With HSE06, we obtain for NaLaGeO4 (P4/nmm) a calculated minimum direct energy gap of 3.873 eV. Calculations on Ca6SeSTe4 (C2/m, No. 12) with GLLB-SC yield a calculated minimum direct energy gap of 3.208 eV. With r²SCANh, we obtain for AlN (Fm-3m) (at 5 GPa) a calculated minimum direct energy gap of 7.655 eV. Experiment gives AlN (F-43m) a smallest direct gap of 5.93 eV (film, spectroscopic ellipsometry). With PBEsol, we obtain for AuAlS$_{2}$ (R$\bar{3}$m) a calculated minimum direct energy gap of 1.996 eV. With HSE06, we obtain for CdZn$_{3}$S$_{3}$Se (Pmm2) a calculated minimum direct energy gap of 2.593 eV. Calculations on AlBNP (Pmc2$_{1}$) (biaxially strained by +2% in the (001) plane) with HSE12s yield a calculated minimum direct energy gap of 1.560 eV. Calculations on Ba$_{2}$ZnO$_{3}$ (C2/c) with HSE06 yield a calculated minimum direct energy gap of 4.424 eV. With evGW@r²SCAN, we obtain for Li$_{2}$NaTaS$_{4}$ (P$\bar{4}$2m) (ε$_{biax}$ = +4.5% in the (001) plane, all other strains zero) a calculated minimum direct energy gap of 6.851 eV. With HSE06, we obtain for KY$_{2}$BiO$_{6}$ (R3) (pressurized to 8 GPa) a calculated minimum direct energy gap of 3.478 eV. With ωB97X, we obtain for GaAl$_{2}$P$_{2}$As (P3m1) (+2% [11$\bar{2}$0] uniaxial strain, lateral dimensions fixed) a calculated minimum direct energy gap of 6.824 eV. With rev-vdW-DF2, we obtain for Ge$_{3}$S$_{2}$Se (C2/c) (remark: doubtful: the gap is so narrow that the bands may be crossed or inverted) a calculated minimum direct energy gap of 0.024 eV. Calculations on LaS$_{2}$ (C2/m) with DD-RSH-CAM yield a calculated minimum direct energy gap of 3.727 eV. With r2SCAN, we obtain for Ba$_{2}$ZrHfO$_{6}$ (Fm$\bar{3}$m) a calculated minimum direct energy gap of 3.937 eV. Calculations on Ga$_{2}$AlAsS$_{3}$ (Cm) with HSE06 yield a calculated minimum direct energy gap of 1.896 eV. Calculations on ZrMoS$_{4}$ (Pmmn) (+3.6% [100] uniaxial strain, lateral dimensions fixed) with GFN1-xTB (tight binding) (remark: doubtful: it relaxed to a cell whose proportions differ from the given one's by over 8%) yield a calculated minimum direct energy gap of 0.185 eV. With M11-L, we obtain for Al$_{3}$PAsSb (P3m1) (ε$_{biax}$ = +2.4% in the (11$\bar{2}$0) plane, all other strains zero) a calculated minimum direct energy gap of 1.129 eV. Calculations on Hg$_{5}$S$_{4}$Se (R3m) with mTASK (remark: doubtful: the gap is so narrow that the bands may be crossed or inverted) yield a calculated minimum direct energy gap of 0.106 eV. With HSE06, we obtain for Al$_{2}$NP (Pmc2$_{1}$) (pressurized to 12 GPa) a calculated minimum direct energy gap of 1.666 eV. With DD-RSH-CAM, we obtain for YAlO$_{3}$ (R$\bar{3}$) a calculated minimum direct energy gap of 8.211 eV. With PBEsol, we obtain for Ti$_{2}$PtNiGe$_{2}$ (R3m) (uniaxial strain ∥ [0001]: +2%) a calculated minimum direct energy gap of 1.170 eV. With DD-r²SCANH, we obtain for Cd$_{3}$ZnSeTe$_{3}$ (R3m) a calculated minimum direct energy gap of 1.552 eV. Calculations on InGa$_{4}$P$_{2}$As$_{3}$ (R3m) with TASK yield a calculated minimum direct energy gap of 1.598 eV. Calculations on LiCuGa2Se4 (I-4) with r2SCAN yield a calculated minimum direct energy gap of 1.364 eV. Calculations on Mg3BN3 (P63/mmc) with HSEsol yield a calculated minimum direct energy gap of 2.452 eV.